First-principles data

Q: What does RS-DDH give for tetragonal zirconium nitride iodide (P4/nmm, No. 129)?
A: The calculated energy band gap is 2.78 eV.

Task: estimate the HSE06 hybrid DFT result for orthorhombic CaNbIr₂Zn (F222, No. 22).
Answer: calculated energy band gap 0.00 eV

Experiment gives bulk Au3Cu (ordered L1_2, Pm-3m) a band gap of 0 eV (metallic, no gap).
Q: What does HSE06 hybrid DFT give for a (112̄0) slab of rhombohedral Au₃Cu (R3̄m, No. 166) (7.1 Å film)?
A: The calculated energy band gap is 0.00 eV.

Task: estimate the DD-r2SCANH result for cubic Mg₃BePo₄ (P4̄3m, No. 215).
Answer: calculated energy band gap 2.28 eV

Task: estimate the r2SCAN meta-GGA result for a (112̄0) slab of rhombohedral YAgAl₄Ge₂ (R3̄m, No. 166) (6.3 Å film).
Answer: calculated energy band gap 0.00 eV

Task: estimate the DFT (PBEsol) result for trigonal La₃P₂S (P3̄m1, No. 164).
Answer: calculated energy band gap 0.00 eV

Q: What does HISS give for a two-dimensional crystal of trigonal ScAgP₂Se₆ (P3̄1c, No. 163) (3 layers) (remark: doubtful: the cell may not be fully relaxed)?
A: The calculated energy band gap is 3.00 eV.

Q: What does HISS give for a (110) film of PbSbO2I (about 11 Å thick (on the ordered crystal's own axes))?
A: The calculated energy band gap is 3.56 eV.

In experiments on bulk CeCu2Si2 (I4/mmm), the band gap is 0 eV (a metal, no gap).
Task: estimate the HISS result for a (100) slab of tetragonal CeCu₂Si₂ (I4/mmm, No. 139) (8.1 Å film).
Answer: calculated energy band gap 0.00 eV

Q: What does HSEsol give for the (11-20) surface of Hg2ZnSTe2 (P3m1) (4.4 Å film)?
A: The calculated energy band gap is 2.31 eV.

Task: estimate the HSEsol result for tetragonal MgTiTa (P4/nmm, No. 129).
Answer: calculated energy band gap 0.00 eV

Measurements on In2O3 (R-3c) find a band gap of 3.0 eV (corundum type, approximate).
Task: estimate the r2SCAN meta-GGA result for corundum-type indium oxide (R3̄c, No. 167).
Answer: calculated energy band gap 1.76 eV